DFT results

- Heusler Co2MnSb(110), 8.4 Å film: GGA-PBEsol total magnetic moment per atom 1.30 μB per atom
- CoRhAs(010) (Pnma), 3.8 Å film: GGA-PBE total magnetic moment per atom 0.56 μB per atom
- Al2FeMn(110) (P4/mmm), 4.0 Å film: GGA-PBEsol total magnetic moment per atom 1.20 μB per atom
- Ni2MgO3(10-10) (P-3m1), 10.3 Å film: PW91 total magnetic moment per atom 0.48 μB per atom
- ReCoSr2O6 (I4/m): GGA-PBE (remark: not the ground state) total magnetic moment per atom 0.20 μB per atom
- FeNi4 (Immm), (001) surface, 6.1 Å film: PW91 total magnetic moment per atom 1.03 μB per atom
- Ni5PdFeMn (P4/mmm): GGA-PBE total magnetic moment per atom 1.21 μB per atom
- In4AgNi3Co3Pd (Pm): GGA-PBE total magnetic moment per atom 0.36 μB per atom
- NiCu3 (R-3m), (11-20) surface, 7.5 Å film: GGA-PBEsol total magnetic moment per atom 0.09 μB per atom
- vanadium monoselenide (VSe) (P6_3/mmc), (11-20) surface, 5.5 Å film: HSE03 (remark: not the ground state) total magnetic moment per atom 0.35 μB per atom
- iron carbide (Fe3C), (100)-oriented slab, about 8 Å thick, with Ru for the outermost Fe: r²SCAN total magnetic moment per atom 1.59 μB per atom
- KTiSe2 (R3m): HSE total magnetic moment per atom 0.25 μB per atom
- ZnMnCl4 (C2/m): B3LYP total magnetic moment per atom 0.83 μB per atom
- CoFe2Mn2(110) (C2/m), 11.1 Å film: optB86b-vdW total magnetic moment per atom 1.75 μB per atom
- NiCoFe(100) (I4mm), 6.2 Å film: DFT-LDA total magnetic moment per atom 1.72 μB per atom
- cobalt (Co), (111)-oriented slab, about 8 Å thick: PW91 total magnetic moment per atom 1.66 μB per atom
- marcasite FeTe2 (Pnnm), (010) surface, 15.4 Å film: GGA-PBEsol total magnetic moment per atom 0.21 μB per atom
- MnCrTe2(11-20) (R3m), 8.9 Å film: GGA-PBE total magnetic moment per atom 2.02 μB per atom
- Mn2IrAu (P4/mmm), (110) surface, 7.9 Å film: GGA-PBE (remark: not the ground state) total magnetic moment per atom 2.02 μB per atom
- RuLa2LiO6(010) (P2_1/c), 11.6 Å film: optB88-vdW (remark: not the ground state) total magnetic moment per atom 0.30 μB per atom
- VFeLiO4 (Cmcm): DFT-LDA total magnetic moment per atom 0.57 μB per atom
- VHfS4 (P2/m): r2SCAN+rVV10 total magnetic moment per atom 0.17 μB per atom
- tetragonal dimanganese arsenide: GGA-PBE total magnetic moment per atom 1.66 μB per atom
- vanadium dioxide (VO2), (100)-oriented slab, about 11 Å thick, with Se for the outermost O: GGA-PBEsol total magnetic moment per atom 0.33 μB per atom
- PdCoFe (I4mm): GGA-PBEsol total magnetic moment per atom 1.63 μB per atom
- VHfSe4 (C2/m), isolated sheet, 1 layer: rSCAN total magnetic moment per atom 0.19 μB per atom
- Fe2PtPd (Pmmm): revPBE total magnetic moment per atom 1.63 μB per atom
- NiCo(11-20) (R-3m), 3.7 Å film: DFT-LDA total magnetic moment per atom 1.26 μB per atom
- VLi6Br7Cl (I4mm): GGA-PBEsol total magnetic moment per atom 0.20 μB per atom
- CrNaSe2 (R-3m): DFT-LDA total magnetic moment per atom 0.75 μB per atom [lab value: saturation moment per atom 0.75 μB (single crystal, in a saturating field, 2 K, SQUID magnetometry)]
- nickel (Ni), (0001)-oriented slab, about 10 Å thick: GGA-PBEsol total magnetic moment per atom 0.66 μB per atom
- AlFeCo2 (P4/mmm): GGA-PBE total magnetic moment per atom 1.27 μB per atom [lab value: AlFeCo2 (Fm-3m): saturation moment per atom 1.317 μB]